Hf3Pb2CaO9 in Cmmm, orthorhombic, at 3 gigapascals; HSE06; theoretical lowest direct bandgap 4.299 eV
ordered As2Te1.5S1.5 in Cm, monoclinic, under biaxial strain of +2.4% in the (001) plane; r2SCAN+D3(BJ); theoretical lowest direct bandgap 0.832 eV
BiAgSrBa in F-43m, cubic, under biaxial strain of +2% in the (111) plane; HSE06; theoretical lowest direct bandgap 0.531 eV; strain energy per atom 4.445 meV/atom; mean in-plane stress σ∥ (positive = tensile) 1.049 GPa
C4H3N3 in Pc, monoclinic; N12; theoretical lowest direct bandgap 4.445 eV
TiZr3SSe7 in P3m1; HSE06+D3; theoretical lowest direct bandgap 0.896 eV
AuSr2O2I in R-3m, rhombohedral; MGGAC; theoretical lowest direct bandgap 2.887 eV
BaAl2ZrO6 in P4/mmm, at 20 GPa; LAK; theoretical lowest direct bandgap 2.693 eV
paraelectric Al2BaO4, under biaxial strain of -1.2% in the (0001) plane; PBE0; theoretical lowest direct bandgap 6.600 eV [measured: Al2BaO4 (P63): optical gap = 6.5 eV (roughly, at 10 K, by ultraviolet excitation spectroscopy, on a powder)]
ordered In0.375Ga0.625Se0.625S0.375 in P3m1, trigonal, at 2 gigapascals; AK13; theoretical lowest direct bandgap 1.899 eV
Cu3AuS2 in R32, +3% uniaxial strain along [0001]; PBEsol; theoretical lowest direct bandgap 1.277 eV
PNO in I212121; r2SCAN+D3(BJ); theoretical lowest direct bandgap 6.243 eV
LiCs2NF6 in Fm-3m, cubic, at 3 gigapascals; WC; theoretical lowest direct bandgap 3.038 eV
Nb2SrO6 in P-31m, trigonal, under biaxial strain of -1.6% in the (0001) plane; HSE06; theoretical lowest direct bandgap 5.463 eV; strain energy per atom 7.921 meV/atom; mean in-plane stress σ∥ (positive = tensile) -5.363 GPa [measured: unstrained Nb2SrO6 (P21/c): band gap = 4.18 eV (powder, UV-vis diffuse reflectance absorption edge)]
SnLa2Br2 in R-3m, rhombohedral, under biaxial strain of +1% in the (0001) plane; mBEEF; theoretical lowest direct bandgap 0.746 eV
Al5GaP5As in P3m1, trigonal, under biaxial strain of -3.6% in the (0001) plane; HSE06; theoretical lowest direct bandgap 2.770 eV; strain energy per atom 35.37 meV/atom; mean in-plane stress σ∥ (positive = tensile) -8.076 GPa
C2H6Br5SeTa in Cmc21, orthorhombic, at 1 gigapascals; RS-DDH; theoretical lowest direct bandgap 3.556 eV